Simulation summary

O3-NaRhO2 by GGA-PBEsol → volume 10.7 Å³ per atom; vs experiment: volume = 10.75 Å³/atom (diffraction)
Al2BP3 [I-4m2], +1% uniaxial strain along [100] by PET-OMat-S (machine-learned potential) → volume 17.7 Å³ per atom